Calculated properties

- SrCu2Sn2Te4 in Cm: r2SCAN+rVV10 volume per atom 30 Å³/atom
- Li2Ti3Pt2AuAl3 in Imm2: HSE06 hybrid DFT volume per atom 15 Å³/atom
- Ge3Se2S in P21/m: r2SCAN+rVV10 volume per atom 26 Å³/atom
- Co2Fe4TeSe5 in Pmm2: r2SCAN meta-GGA volume per atom 23 Å³/atom
- SbTe5 in P2/m: rev-vdW-DF2 volume per atom 32 Å³/atom
- TaW3C4 in P-6m2: r2SCAN meta-GGA volume per atom 11 Å³/atom
- InTeSe in P21/c: r2SCAN+rVV10 volume per atom 31 Å³/atom
- Cs2RbCuSiTe4 in Cm: r2SCAN meta-GGA volume per atom 42 Å³/atom
- InGaAl2Sb4 in I-4: r2SCAN+rVV10 volume per atom 30 Å³/atom
- W9N in Amm2: r2SCAN meta-GGA volume per atom 15 Å³/atom
- Li4Ag2Te3 in P-3m1: r2SCAN+D4 volume per atom 24 Å³/atom
- TlOs2O2Br4 in Cmmm: r2SCAN+rVV10 volume per atom 23 Å³/atom
- Sn2Te5 in R-3m: vdW-DF-cx volume per atom 32 Å³/atom
- V4SiC2 in Cmcm: r2SCAN meta-GGA volume per atom 11 Å³/atom
- PtPaSe in P4/nmm: DFT-LDA volume per atom 20 Å³/atom
- Ru8Al4Ge3Si6 in C2/c: r2SCAN meta-GGA volume per atom 14 Å³/atom
- Sc2CO in Fd-3m: HSE06 hybrid DFT volume per atom 12 Å³/atom
- Li5Be12Al12 in I-43m: r2SCAN meta-GGA volume per atom 13 Å³/atom
- MgCd7Te16 in P-1: r2SCAN+rVV10 volume per atom 31 Å³/atom
- TlSn2Br5 in I4/mcm: r2SCAN meta-GGA volume per atom 32 Å³/atom
- Mn2Fe3Ni3 in P4/mmm: r2SCAN meta-GGA volume per atom 12 Å³/atom
- Cs2PbGe in P-42c: r2SCAN meta-GGA volume per atom 46 Å³/atom
- InSe in Pbca: r2SCAN+rVV10 volume per atom 27 Å³/atom
- Ti4N3 in Pm-3m: r2SCAN meta-GGA volume per atom 11 Å³/atom
- FeCrO2(OH)2 in R3m: r2SCAN+rVV10 volume per atom 9 Å³/atom
- Ba2YO4 in I4/mmm: r2SCAN meta-GGA volume per atom 18 Å³/atom
- Ni4Nb2O9 in Pbcn: r2SCAN+U volume per atom 11 Å³/atom [lab value: volume = 10.57 Å³/atom (diffraction)]
- In4C6Te5 in P-3m1: r2SCAN+rVV10 volume per atom 24 Å³/atom
- Tl5VO5 in P1: r2SCAN+rVV10 volume per atom 20 Å³/atom
- NaYMg2Cd4Te8 in P-3m1: r2SCAN+rVV10 volume per atom 34 Å³/atom
- Y3BiTe2 in Immm: r2SCAN+rVV10 volume per atom 30 Å³/atom
- ThTeSe2 in P21/m: vdW-DF-cx volume per atom 30 Å³/atom